Calculated properties

| compound | symmetry | case | functional | mean atomic volume [Å³/atom] | measured |
|---|---|---|---|---|---|
| CoCu | P-6m2 | - | WC | 11 | - |
| hcp Li | P63/mmc | - | PET-MAD-S 1.6 (machine-learned potential) | 21 | volume 21.34 Å³/atom (78 K, diffraction) |
| Mg3CrAl9Si5 | P-62m | - | DFT-PBE | 17 | - |
| ordered SnSe0.5Te0.5 | P4/mmm | +1.5% biaxial strain in the (100) plane | DFT-r2SCAN | 30 | - |